Simulation summary

- monoclinic V₂Se₃ in #8, (010) slab, 10.3-Å-thick slab: r2SCAN magnetic moment per atom 0.80 μ_B/atom
- hexagonal Rh₂Al₅ in #194, Zn_Rh (12-fold site), site fraction 1/8: WC D(E) averaged from about 0.4 eV below to about 0.4 eV above EF 0.261 states/eV per atom
- BaPt2Al2 in I4/mmm: r2SCAN D(E) averaged from about 0.2 eV below to about 0.2 eV above EF 0.418 states/eV per atom
- β′-MoO₃, La_Mo (site 2 of 2), site fraction 1/8: HSE06 (remark: doubtful) theoretical maximum bandgap in the neighbourhood of the Fermi energy 1.753 eV; vs observed: undoped MoO3 (orthorhombic alpha-MoO3, Pnma): band gap 3.2 eV
- ZnAl in P4/nmm, (100) surface, 7.0 Å film: r2SCAN surface energy 0.98 J/m2
- rhombohedral Ti₂RhC in #166, (112̄0) slab, 8.9-Å-thick slab: HSE06 work function Φ 3.48 eV
- tetragonal Sr₂PdNi₃As₄ in #115: r2SCAN+rVV10 D(E) averaged from about 0.4 eV below to about 0.4 eV above EF 0.573 states/eV per atom
- orthorhombic FeNi₂ in #63, (001) slab, 3.5-Å-thick slab: PBEsol theoretical Eg 0.00 eV